crystal & space group & system & functional & remark & result & expt. \\
\hline
ordered InAs$_{0.5}$Sb$_{0.5}$ & P$\bar{4}$m2 & - & PBE0 & doubtful: the run may have ended in a false, metastable or unconverged electronic or spin state & theoretical band gap 0.00 eV & InAs0.5Sb0.5 (alloy, zinc blende, F-43m): band gap 0.11 eV (film, 5 K, magneto-infrared transmission) \\
ScAlO$_{3}$ & I4/mcm & P = 16 GPa & PET-OMAD-S (machine-learned potential) & - & volume 8.7 Å³/atom & ScAlO3 (Pnma) at ambient pressure: volume 9.30 Å³/atom (283 K, diffraction) \\